Computed values

| Crystal | Symmetry | Case | Method | Result | experimental value |
|---|---|---|---|---|---|
| (10$\bar{1}$3)-oriented CrScC$_{2}$ surface | P6$_{3}$/mmc | - | DFT (r2SCAN) | specific surface energy 2.24 J m⁻² | - |
| Al2S3 | Cc | (010) surface | DFT (r2SCAN) | specific surface energy 0.55 J m⁻² | - |
| Hf2GeAs3 | P-4m2 | - | DFT (r2SCAN) | ρ$_{calc}$ 9.74 g cm⁻³; formation energy with respect to competing phases 20 meV per atom; energy of cohesion 4.99 eV per atom; total DOS at the Fermi energy 0.31 per eV per atom | - |
| ThCu$_{2}$Ba$_{2}$Te$_{5}$ | C2/m | - | DFT (r2SCAN) | net spin moment 0.00 μ_B/atom | - |
| Y$_{2}$O$_{4}$ | C2/m | - | DD-r2SCANH with spin-orbit coupling | calculated energy band gap 6.92 eV | - |
| VHoO$_{4}$ | I4$_{1}$/amd | - | DFT (r2SCAN) | B$_{0}$ 148 GPa | bulk modulus 143 GPa (powder, high-pressure X-ray diffraction in argon) |
| (110)-oriented TcNb$_{3}$ surface | P4/mmm | - | DFT (r2SCAN) | r2SCAN E$_{ads}$(N$_{2}$, molecular) -3.35 eV | - |
| Ge$_{3}$TeSe$_{2}$ | P3m1 | - | G0W0 from r2SCAN | quasi-particle gap from single-shot GW 0.75 eV | - |
| Ga$_{3}$RuBa | Pm$\bar{3}$m | - | DFT (PBEsol) | G-modulus 47 GPa; elastic modulus (E) 119 GPa | - |
| ZrK$_{2}$Si$_{2}$O$_{7}$ | P2$_{1}$/c | - | hybrid DFT (HSE06) | calculated direct gap E$_{g}$^dir 6.46 eV; calculated band gap including spin-orbit coupling 6.46 eV | - |
| Ir$_{3}$ZrMg$_{2}$ | P$\bar{3}$m1 | - | DFT (r2SCAN) | G-modulus 84 GPa; elastic modulus (E) 217 GPa | - |
| GdFeO3-type TiLaO$_{3}$ | - | - | DFT (r2SCAN) | maximum atomic magnetic moment μ$_{max}$ 0.55 μ_B; μ$_{0M}$ 0.00 T; unsigned degree of spin polarisation at E$_{F}$ 0.00 %; magnetic energy difference ΔE = E$_{other}$ − E$_{FM}$ (lowest-energy other order) -14 meV per magnetic atom | ordered moment 0.45 μB (orthorhombic, for Ti, 10 K); TiLaO3 (phase not stated): saturation moment per atom 0.0014 μB (4.2 K, weak ferromagnet) |